First-principles data

Na₃BrCl₂ [P3̄m1, trigonal]; DFT (r2SCAN); G-modulus: 16 GPa; elastic modulus: 39 GPa
Li2CN2 [I4/mmm], (101) surface; r²SCAN+rVV10; VBM depth below vacuum: 4.67 eV
Zn₂SiSe₄ [I4̄2m, tetragonal]; hybrid DFT (HSE06); magnetic moment per atom: 0.00 μB/atom
gallium tin antimonide (GaSn₂Sb) [I4̄2d, tetragonal]; r²SCAN+rVV10; V/N: 31.9 Å³/atom
ordered ErTe₀.₅S₀.₅ [R3m, rhombohedral]; r²SCAN+rVV10; K_0: 89 GPa
sodium indium telluride (NaInTe₂) [I4/mcm, tetragonal]; DFT (r2SCAN); heat of formation: -0.75 eV atom⁻¹
yttrium tantalum nitride (YTa₃N₆) [P2₁/m, monoclinic], substitutional S on the N site; a hydrogen-like model (on r²SCAN's band mass) (remark: a hydrogen-like estimate); donor level below the CBM (HSE06): 0.00 eV; HSE06 depth of the defect's deepest level from the nearer band edge: 0.00 eV
manganese rhodium bismuth antimonide (MnRhBi₂Sb) [Cmmm, orthorhombic]; r²SCAN+rVV10; magnetic moment per atom: 0.00 μB/atom
ordered CdTe₀.₈₇₅Se₀.₁₂₅ [F4̄3m, cubic]; HSE06 with spin-orbit coupling where it matters, averaged at 300 K, over all directions; average hole effective mass (HSE06): 0.53 mₑ
(0 1 0) CrVO4-type vanadium(III) phosphate surface; r²SCAN+U+rVV10; surface energy σ: 1.12 J m⁻²
(1 0 1̄) double perovskite Ca₂ScTaO₆ surface; the study of adsorption in HSE06+D4 (starting from r²SCAN's structures); HSE06-D4 E_ad of H: 0.77 eV
iridium molybdenum oxide (IrMoO₆) [P2₁/c, monoclinic], neutral O vacancy, O-rich; DFT (r2SCAN); energy of formation: 1.47 eV
orthorhombic bismuth chromite; hybrid DFT (HSE06); magnetic moment per atom: 0.00 μB/atom [observed: BiCrO3 (C2/c): saturation moment per atom = 0.01 μB (in a saturating field, approximate weak net moment of antiferromagnet, below 120 K)]
thorium cobalt silicide (ThCo₃Si₂) [P6/mmm, hexagonal], (101̄1) surface plane; DFT (r2SCAN); surface energy σ: 1.86 J m⁻²
lanthanum manganese silicide (LaMn₂Si₂) [I4/mmm, tetragonal]; DFT (r2SCAN); V/N: 18.5 Å³/atom [observed: volume = 17.96 Å³/atom (diffraction)]
silver zinc aluminum selenide (AgZn₂AlSe₄) [I4̄2m, tetragonal]; G₀W₀@r²SCAN (with r²SCAN's spin-orbit coupling added); calculated minimum direct band gap (G0W0+SOC): 2.44 eV; smallest vertical gap minus band gap by single-shot GW including spin-orbit effects: 0.00 eV
thiospinel zinc thiochromite; DFT (r2SCAN); magnetic moment per atom: 0.86 μB/atom [observed: saturation moment per atom = 0.8571 μB (single crystal, in a saturating field, 1.5 K, pulsed-field magnetisation)]
(0 0 1) Cu₂MgGeSe₄ surface [I4̄2m, tetragonal]; r²SCAN+rVV10; electron affinity (semilocal DFT): 4.28 eV; IE (semilocal DFT): 4.93 eV
magnesium scandium nitride (MgSc₅N₆) [C2/m, monoclinic], (1 3 1) surface plane; DFT (r2SCAN); work function: 4.55 eV
thulium tin selenide (Tm₄SnSe₃) [I4/mmm, tetragonal]; hybrid DFT (HSE06) (remark: 4f levels left out); calculated electronic band gap: 0.00 eV
nickel manganese tantalum oxide (Ni₇MnTa₁₆O₄₈) [C2/m, monoclinic]; r²SCAN+U; ρ: 8.36 g/cm^3; decomposition energy (negative if stable): 2 meV/atom
Sc₂OsRh intermetallic [Fm3̄m, cubic]; DFT (r2SCAN); magnetic moment per atom: 0.00 μB/atom
(1 1 0) PrAsO surface [Imm2, orthorhombic]; DFT (r2SCAN); surface energy σ: 0.78 J m⁻²
tetragonal cadmium diphosphide, substitutional Mn on the P site; the study of a defect (r²SCAN, against HSE06's band edges); ΔE_f of the defect at midgap under optimal growth conditions for its formation: 2.28 eV
thorium ruthenium antimonide (Th₄Ru₇Sb₆) [Im3̄m, cubic]; DFT (r2SCAN); ρ: 11.23 g/cm^3; decomposition energy (negative if stable): -37 meV/atom; cohesive energy: 5.55 eV atom⁻¹; N(E_F): 0.36 per eV per atom
cerium indium germanide (Ce₃In₄Ge) [I4/mcm, tetragonal]; r²SCAN+rVV10 (remark: the magnetic order is undecided); site magnetic moment (max.): 0.97 Bohr magnetons; volume magnetization μ_0M: 0.05 T; magnitude of the spin polarisation P at the Fermi energy: 9 %; energetic preference for ferromagnetism over the lowest-lying alternative ordering: -2 meV per magnetic atom
BaAg3F6 [Cmmm]; DFT (r2SCAN) (remark: the magnetic order is undecided); site magnetic moment (max.): 0.47 Bohr magnetons; volume magnetization μ_0M: 0.06 T; energetic preference for ferromagnetism over the lowest-lying alternative ordering: 1 meV per magnetic atom
NaGeTaO₅ [C2/c, monoclinic]; hybrid DFT (HSE06); heat of formation: -2.38 eV atom⁻¹
Si(CN₂)₂ (silicon dicarbodiimide) [Pn3̄m, cubic], (1 1 0) surface plane; DFT (r2SCAN); surface energy σ: 0.99 J m⁻²
Ti3P-type Nb₃Si [P4₂/n, tetragonal]; DFT (r2SCAN); ρ: 7.49 g/cm^3; decomposition energy (negative if stable): 11 meV/atom; cohesive energy: 6.47 eV atom⁻¹; N(E_F): 0.60 per eV per atom [observed: density = 7.53 g/cm³ (Ti3P type)]
yttrium bismuth oxide (YBi₁₅O₂₄) [Pm, monoclinic]; DFT (r2SCAN); calculated electronic band gap: 1.97 eV
Sc₆CoBi₂ intermetallic [P6̄2m, hexagonal]; r²SCAN+rVV10; site magnetic moment (max.): 1.11 Bohr magnetons; volume magnetization μ_0M: 0.19 T; magnitude of the spin polarisation P at the Fermi energy: 41 %; energetic preference for ferromagnetism over the lowest-lying alternative ordering: 56 meV per magnetic atom